DFT results

With DFT-r2SCAN, we obtain for LaSi2NbO8 in I-4m2 a bulk modulus of 188 GPa.
Calculations on Rb2LiFeF6 in P-3m1 with MACE-MPA-0+D3(BJ) (machine-learned potential) yield a bulk modulus of 24 GPa.
Calculations on CdCrTe2 in R3m with MACE-MPA-0 (machine-learned potential) yield a bulk modulus of 33 GPa.
With PET-OMat-S (machine-learned potential), we obtain for La2Ni2Pd2Zn3Ge3 in P-3m1 a bulk modulus of 93 GPa.
Calculations on CsKAgGaF6 in F-43m with SevenNet-0 (machine-learned potential) yield a bulk modulus of 44 GPa.
With PET-MAD-S 1.6+D3(BJ) (machine-learned potential), we obtain for Sb8Se5S7 in Pm a bulk modulus of 23 GPa.
With SevenNet-0 (machine-learned potential), we obtain for Ni8TiGeSi6 in R3 a bulk modulus of 172 GPa.
Calculations on Si3GeSn2 in P3m1 with DFT-PBEsol yield a bulk modulus of 58 GPa.
Calculations on TaV2Nb3C6 in C2/m with PET-OMAD-S (machine-learned potential) yield a bulk modulus of 278 GPa.
With DFT-PBEsol, we obtain for Fe2AsI in P-6m2 a bulk modulus of 52 GPa.
Calculations on Cu6In3AlGa2O12 in P-31m with MACE-MPA-0 (machine-learned potential) yield a bulk modulus of 129 GPa.
Calculations on Co2AgCu in P4mm with EAM (force field) yield a bulk modulus of 135 GPa.
With MACE-MPA-0 (machine-learned potential), we obtain for Hf3WO8 in Cmmm a bulk modulus of 198 GPa.
Calculations on Mg5HgSSe5 in Cm with MACE-MPA-0 (machine-learned potential) yield a bulk modulus of 45 GPa.
Calculations on Sc3In2AlN6 in C2/m with PET-OMAD-S (machine-learned potential) yield a bulk modulus of 199 GPa.
With AM05, we obtain for spinel zinc indate a bulk modulus of 146 GPa.
Calculations on In6As5Sb in Cm with DFT-PBEsol yield a bulk modulus of 54 GPa.
Calculations on ZrSe2 (zirconium diselenide) in P-3m1 with PBE+D3(BJ) yield a bulk modulus of 30 GPa.
With DFT-PBEsol, we obtain for SnSi2Ge3 in Imm2 a bulk modulus of 71 GPa.
Calculations on In2Al2P3As in Cmm2 with MACE-MPA-0 (machine-learned potential) yield a bulk modulus of 80 GPa.
Calculations on Li3PSeS3 in Cm with DFT (LDA) yield a bulk modulus of 37 GPa.
With BLYP, we obtain for CsRbPtI6 in F-43m a bulk modulus of 12 GPa.
Calculations on zinc-blende CdTe in F-43m with PET-MAD-S 1.6 (machine-learned potential) yield a bulk modulus of 37 GPa. Measurements on it find a bulk modulus of 42 GPa (zincblende, powder, high-pressure XRD).
With SevenNet-0 (machine-learned potential), we obtain for AgGaO2 (silver gallium oxide) in P3m1 a bulk modulus of 93 GPa. Experimentally, AgGaO2 (delafossite, R-3m) has a bulk modulus of 172 GPa (powder, high-pressure X-ray diffraction).
With PET-OMat-S (machine-learned potential), we obtain for Ga4SbAs3 in P-43m a bulk modulus of 54 GPa.
Calculations on Ga2PSb in Pmc21 with DFT-r2SCAN yield a bulk modulus of 67 GPa.
With DFT-PBEsol, we obtain for ZrC (zirconium monocarbide) in P6_3/mmc a bulk modulus of 234 GPa. In the lab, ZrC (cubic, Fm-3m) shows a bulk modulus of 223 GPa (polycrystal, 293 K).
Calculations on As2PN5 in Cm with DFT-PBEsol yield a bulk modulus of 105 GPa.
Calculations on TiTaAl2 in Pmmm with DFT-PBEsol yield a bulk modulus of 143 GPa.
With MACE-MPA-0 (machine-learned potential), we obtain for TiMo3C3N in P3m1 a bulk modulus of 330 GPa.
With SevenNet-0 (machine-learned potential), we obtain for WAlN2 in P3m1 a bulk modulus of 181 GPa.
With PET-OMat-S (machine-learned potential), we obtain for HfZr7C8 in C2/m a bulk modulus of 220 GPa.